hcp Re (space group No. 194), under biaxial strain of +0.75% in the (0001) plane by PET-OMAD-S (machine-learned potential) → lowest optical phonon frequency at Γ (imaginary shown as negative) 114.5 1/cm
Fe5Co6Pt2Ni (space group P4mm), -1.5% uniaxial strain along [110] by EAM (force field) → E_strain 1.639 meV atom⁻¹, axial stress under uniaxial loading (tensile positive) -3.025 GPa
trigonal Al4SSe2Te (space group No. 156), under biaxial strain of -0.75% in the (0001) plane by CHGNet 0.3.0+D3(BJ) (machine-learned potential) → mean atomic volume 23.4 Å³ per atom
tetragonal FeNbO6Pb2 (space group No. 123) by DFT-LDA → total magnetic moment per atom 0.39 μB/atom
rutile FeF2 (space group P42/mnm), +2% uniaxial strain along [100] by r2SCAN0 → calculated minimum direct energy gap 4.867 eV, highest spin magnetic moment among all atomic sites 3.761 μB; vs experiment: unstrained FeF2 (rutile, P42/mnm): ordered moment 3.93 μB (single crystal, for Fe, high-energy nonresonant magnetic x-ray diffraction)
B2 AgSc by rev-vdW-DF2 → mean atomic volume 19.9 Å³ per atom; vs experiment: volume 19.86 Å³/atom (diffraction)
trigonal AlNi2 (space group No. 164), ε_[11-20] = +1.5%, uniaxial by DFT-LDA → near-Fermi-level density of states (DOS, window half-width ≈ 0.2 eV) 0.522 states/eV per atom, E_strain 0.011 meV atom⁻¹, axial stress under uniaxial loading (tensile positive) 0.064 GPa
β-N4Si3 (space group No. 176) by HSE06 hybrid DFT → calculated minimum direct energy gap 6.003 eV; vs experiment: N4Si3 (cubic spinel, Fd-3m): band gap 4.8 eV (powder, soft X-ray absorption and emission spectroscopy)
GeSe, 2D form, +1.2% uniaxial strain along the shortest lattice vector by DFT (PBEsol) (remark: without LO-TO splitting) → highest optical phonon frequency at Γ 240 1/cm
trigonal GeSb4Te7, under biaxial strain of +2% in the (0001) plane by LDA (VWN) (remark: doubtful: the gap is so narrow that the bands may be crossed or inverted) → calculated energy gap 0.02 eV; vs experiment: GeSb4Te7 (amorphous): optical gap 0.5 eV (film, optical transmission)
gamma-CuI (space group No. 216), under biaxial strain of +2% in the (111) plane by PET-MAD-S 1.6 (machine-learned potential) → E_strain 5.476 meV atom⁻¹, avg. in-plane stress (+ = tension) 1.583 GPa
rhombohedral MgO3Sn (space group No. 160) by DFT (PBE) → CBM effective mass 0.19 m_e
FeCoB2 (space group Pmn21), +3% biaxial strain in the (001) plane by DFT (PBE) → near-Fermi-level density of states (DOS, window half-width ≈ 0.2 eV) 0.620 states/eV per atom, spin polarization near E_F -67.26 %, highest spin magnetic moment among all atomic sites 1.215 μB
rhombohedral ordered Ba0.5Sr0.5O (space group No. 166) by DFT (PBEsol) → mean atomic volume 25.6 Å³ per atom
In2O3 (space group Pbcn) by DFT (PBE) (remark: doubtful) → hole conductivity effective mass (directional harmonic mean) 2.208 m_e
orthorhombic CdIn (space group No. 59), under biaxial strain of -3% in the (001) plane by DFT (PBEsol) → mean atomic volume 23.0 Å³ per atom